Computed values

Au2Lu in I4/mmm, No. 139
functional: CHGNet 0.3.0 (machine-learned potential)
bulk modulus: 102 GPa

ScZrN2 in P4/mmm, No. 123
functional: PET-OMAD-S (machine-learned potential)
bulk modulus: 227 GPa

B1 scandium monosulfide
functional: AM05
bulk modulus: 109 GPa

rock-salt cesium fluoride, at 3 GPa
functional: PET-OMAD-S (machine-learned potential)
bulk modulus: 40 GPa
lab value: CsF (NaCl structure, Fm-3m) at ambient pressure: bulk modulus 23.5 GPa (298 K, adiabatic)

CdO in Fm-3m
functional: PBEsol
bulk modulus: 146 GPa
lab value: bulk modulus 147 GPa (powder, high-pressure X-ray diffraction)

half-Heusler titanium nickel tin in F-43m, No. 216
functional: PBEsol
bulk modulus: 138 GPa
lab value: bulk modulus 124.9 GPa

B1 calcium sulfide, at 1 GPa
functional: PET-OMAD-S (machine-learned potential)
bulk modulus: 62 GPa
lab value: CaS (Fm-3m) at ambient pressure: bulk modulus 56.7 GPa (298 K, isothermal)

chalcopyrite AlGaP2
functional: PET-OMAD-S (machine-learned potential)
bulk modulus: 81 GPa